PET-OMat-S (machine-learned potential) gives orthorhombic HfSi3C2Ge2 in Amm2, no. 38 an average volume per atom of 16.7 Å^3/atom.

PET-MAD-S 1.6 (machine-learned potential) predicts that 10H-SiC in P3m1 (+3.6% uniaxial strain along [1-100]) has an average volume per atom of 10.6 Å^3/atom. Experiment gives unstrained SiC (P3m1) a volume of 10.34 Å³/atom (diffraction).

PBEsol predicts that rhombohedral Nb5C2N3 in R-3m, no. 166 has an average volume per atom of 10.7 Å^3/atom.

PET-MAD-S 1.6 (machine-learned potential) predicts that Zr2CSn MAX phase (+1.6% uniaxial strain along [11-20]) has an average volume per atom of 18.3 Å^3/atom.

PBEsol gives tetragonal ZrNb5CN5 in P4mm, no. 99 (-0.8% uniaxial strain along [001]) an average volume per atom of 10.8 Å^3/atom.

r2SCAN predicts that orthorhombic PtAgCuAl in Pmmm, no. 47 (-0.5% uniaxial strain along [010]) has an average volume per atom of 14.4 Å^3/atom.

r2SCAN predicts that CsMgF3 in Pm-3m has an average volume per atom of 14.7 Å^3/atom.

PET-OMat-S (machine-learned potential) gives rhombohedral La2RuTiO6 in R-3, no. 148 an average volume per atom of 12.4 Å^3/atom.

GFN1-xTB (tight binding) gives 1T-titanium disulfide (remark: doubtful: it relaxed to a cell whose proportions differ from the given one's by over 8%) an average volume per atom of 17.3 Å^3/atom. In experiments on it, the volume is 18.96 Å³/atom (diffraction).

PBEsol gives orthorhombic AgAuTe in Cmcm, no. 63 (-1.5% uniaxial strain along [001]) an average volume per atom of 24.3 Å^3/atom.

PBEsol predicts that hexagonal Hf3Ni3GeSi2 in P-62m, no. 189 (at 12 GPa) has an average volume per atom of 13.8 Å^3/atom.

PBE+D3(BJ) predicts that cubic ordered Al0.25Ga0.75P in P-43m, no. 215 has an average volume per atom of 20.6 Å^3/atom.